HSE run on Hg3 In2 Mg3 Tl1 Y3 (Imm2, #44), +2.25% shear strain between [010] and [001] finished: calculated band gap = 0.00 eV
GGA-PBEsol run on Al1 Mo1 N2 (Pmma, #51) finished: density of states within about 0.2 eV of the Fermi level = 0.326 states/eV per atom
r2SCAN+D3(BJ)-ATM run on C18H18Br2N2O2 (P-1, #2), at 1 GPa finished: hole mass (harmonic mean over directions) = 2.787 m_e
r²SCAN run on ordered Sn0.5Si0.5C (Pmm2, #25) finished: calculated band gap = 0.00 eV
HSE run on lead molybdate (I41/amd, #141) finished: volume = 17.3 Å³/atom [measured: PbMoO4 (I41/a): volume = 14.90 Å³/atom (diffraction)]
r²SCAN run on Au3 C6 N6 Na1 Pd1 (P312, #149), at 12 GPa finished: change in volume = -20.93 %
GGA-PBEsol run on Cd7Se3Te4 (R3m) finished: formation energy = -0.44 eV/atom
PBEsol+SOC run on Ni2 Sb1 Zr1 (P63/mmc, #194) finished: density of states within about 0.2 eV of the Fermi level = 0.747 states/eV per atom
GGA-PBEsol run on Fe13 Ge3 (Pm-3m, #221), +1.5% uniaxial strain along [110], other dimensions held finished: calculated band gap = 0.00 eV
r²SCAN run on Al1 Pd2 Pt1 (Fmmm, #69), -2% uniaxial strain along [100] finished: lattice constant a = 7.413 Å, lattice constant b = 7.795 Å, lattice constant c = 8.108 Å, density = 12.33 g/cm³, mean distance to the nearest neighbour = 2.560 Å, shortest distance from Pd to its first shell of neighbours = 2.513 Å
GGA-PBEsol run on Cl1 O3 Rb1 Re1 (P21/m, #11) (remark: doubtful: it relaxed to a cell whose proportions differ from the given one's by over 8%) finished: magnetic moment = 0.02 μB/atom
SevenNet-0 (machine-learned potential) run on Al1 Bi1 Cl6 (R-3, #148) finished: shear modulus (Hill average) = 15.68 GPa, Young's modulus (Hill average) = 37.31 GPa, elastic constant C11 = 36.51 GPa, elastic constant C12 = 2.61 GPa, elastic constant C13 = 15.38 GPa, elastic constant C33 = 49.23 GPa